Simulation summary

When ScRhCu4 (F-43m) is calculated with PET-OMAD-S (machine-learned potential), the lowest zone-center optical phonon frequency (negative if imaginary) is 98.71 cm⁻¹.
When LuHBrI (P63mc) is calculated with LDA, the lowest zone-center optical phonon frequency (negative if imaginary) is 14.72 cm⁻¹.
When lonsdaleite elemental silicon (under biaxial strain of +0.75% in the (0001) plane) is calculated with LDA, the lowest zone-center optical phonon frequency (negative if imaginary) is 95.75 cm⁻¹.
When MgZr3N (No. 221) is calculated with N12, the lowest zone-center optical phonon frequency (negative if imaginary) is 201.9 cm⁻¹.
When GaAlB2N4 (No. 160) is calculated with PBEsol, the lowest zone-center optical phonon frequency (negative if imaginary) is 119.7 cm⁻¹, the average high-frequency dielectric constant is 5.122, the direction-averaged n(0) is 2.263 and the linear birefringence (e-ray index minus o-ray index) is 0.000.
When RbF2 (I4/mmm) (+1% uniaxial strain along [100]) is calculated with SevenNet-l3i5 (machine-learned potential), the lowest zone-center optical phonon frequency (negative if imaginary) is 114.1 cm⁻¹.
We ran SevenNet-0 (machine-learned potential) on Ga2InAsS3 (No. 8) and found that its lowest zone-center optical phonon frequency (negative if imaginary) is 20.03 cm⁻¹.
We ran r2SCAN on KAgF2 (No. 194) (biaxially strained by +3% in the (11-20) plane, cell otherwise fixed) and found that its lowest zone-center optical phonon frequency (negative if imaginary) is -27.18 cm⁻¹, its average high-frequency dielectric constant is 2.499 and its direction-averaged n(0) is 1.581.
When Ca2SnO4 (dicalcium stannate) (No. 139) is calculated with PBEsol, the lowest zone-center optical phonon frequency (negative if imaginary) is -98.35 cm⁻¹.
We ran r2SCAN on BaIrGeO6 (No. 149) (remark: not the ground state) and found that its lowest zone-center optical phonon frequency (negative if imaginary) is 87.88 cm⁻¹.
We ran r2SCAN on PbGe3Si2N8 (No. 166) and found that its lowest zone-center optical phonon frequency (negative if imaginary) is 85.13 cm⁻¹, its average κ_L at 300 K is 13.93 W m-1 K-1, its phonon thermal conductivity perpendicular to the c-axis at 300 K is 12.42 W m-1 K-1, its κ_ph ∥ c at 300 K is 16.94 W m-1 K-1 and its average κ_L at 300 K (isotopically pure) is 14.19 W m-1 K-1.
When AlNbO4 (C2/m) is measured, the thermal conductivity is 2 W/(m K) (polycrystal, 90.6% dense, 298 K, laser flash with DSC heat capacity). When AlNbO4 (aluminum orthoniobate) (No. 18) is calculated with PBEsol, the lowest zone-center optical phonon frequency (negative if imaginary) is 129.6 cm⁻¹, the average high-frequency dielectric constant is 5.521, the average κ_L at 300 K is 5.523 W m-1 K-1, the average κ_L at 300 K (isotopically pure) is 5.524 W m-1 K-1 and the direction-averaged n(0) is 2.350.
We ran PBEsol on CaZnGa2Al (No. 119) (under biaxial strain of +3% in the (001) plane) and found that its lowest zone-center optical phonon frequency (negative if imaginary) is 67.87 cm⁻¹.
We ran MACE-MPA-0 (machine-learned potential) on La3Ni2Au (P4/mmm) and found that its lowest zone-center optical phonon frequency (negative if imaginary) is 17.45 cm⁻¹.
When In2AlP3 (No. 156) is calculated with PBEsol, the lowest zone-center optical phonon frequency (negative if imaginary) is 48.95 cm⁻¹, the average κ_L at 300 K is 30.55 W m-1 K-1, the phonon thermal conductivity perpendicular to the c-axis at 300 K is 33.24 W m-1 K-1, the κ_ph ∥ c at 300 K is 25.16 W m-1 K-1 and the average κ_L at 300 K (isotopically pure) is 30.64 W m-1 K-1.
When Y2CuO2 (I4/mmm) (on the lattice of Y2AuO2) is calculated with PBEsol, the lowest zone-center optical phonon frequency (negative if imaginary) is 65.86 cm⁻¹.
When Ca2MgNAs (P4/mmm) is calculated with LDA, the lowest zone-center optical phonon frequency (negative if imaginary) is 60.15 cm⁻¹.
Experimentally, unstrained MoO3 (Pnma) has an electronic permittivity of 5.7 and a refractive index of 2.3. When MoO3 (molybdic anhydride) (No. 173) (under biaxial strain of -2.4% in the (10-10) plane) is calculated with PBEsol, the lowest zone-center optical phonon frequency (negative if imaginary) is 157.7 cm⁻¹, the average high-frequency dielectric constant is 6.937 and the direction-averaged n(0) is 2.634.
We ran MACE-MPA-0 (machine-learned potential) on Ta3NbVN5 (P3m1) and found that its lowest zone-center optical phonon frequency (negative if imaginary) is 53.13 cm⁻¹.
We ran PET-OMat-S (machine-learned potential) on BaMgAu2Ga (No. 119) and found that its lowest zone-center optical phonon frequency (negative if imaginary) is 56.25 cm⁻¹.
We ran PBEsol on W3Cr5 (No. 123) and found that its lowest zone-center optical phonon frequency (negative if imaginary) is 72.80 cm⁻¹.
When ZrMo3Ga2C2 (P3m1) is calculated with PBEsol, the lowest zone-center optical phonon frequency (negative if imaginary) is 82.46 cm⁻¹, the basal-plane resistivity due to electron-phonon scattering at 300 K is 27.73 μΩ-cm, the c-axis electron-phonon resistivity at 300 K is 280.4 μΩ-cm, the total EPC strength λ is 0.595 and the mean free path of electrons at 300 K is 3.686 nm.
We ran PBEsol on ordered Ga0.75Al0.25N (No. 160) and found that its lowest zone-center optical phonon frequency (negative if imaginary) is 103.2 cm⁻¹.
We ran SevenNet-l3i5 (machine-learned potential) on NaAgTe (P63/mmc) and found that its lowest zone-center optical phonon frequency (negative if imaginary) is -32.87 cm⁻¹.